Computed values

cubic Ba2BiTaO6 (Fm-3m, No. 225) was studied in PET-MAD-S 1.6 (machine-learned potential), where its mean atomic volume equals 15.9 Å^3/atom.
ordered Mg0.5Zn0.5O (P3m1, No. 156) was studied in DFT-LDA, where its calculated lowest direct bandgap equals 1.659 eV. When Mg0.5Zn0.5O (alloy, P63mc) is measured, the band gap is 4.5 eV (film).
Within GGA-PBEsol, Ti3V2CN4 (R3m, No. 160) (at p = 9 GPa) is found to have a cell parameter a of 2.919 Å, a lattice constant c of 35.75 Å, a mass per unit volume of 5.919 g/cm^3, a nearest-neighbor distance averaged over all atoms of 2.053 Å, a shortest center-to-vertex distance in the N coordination polyhedron of 2.034 Å and a maximum first-shell bond length around nitrogen of 2.092 Å.
Within GFN1-xTB (tight binding), ordered W0.5Mo0.5S2 (R3m, No. 160) (biaxial ε_∥ = +2%, (0001) plane) is found to have a mean atomic volume of 17.7 Å^3/atom.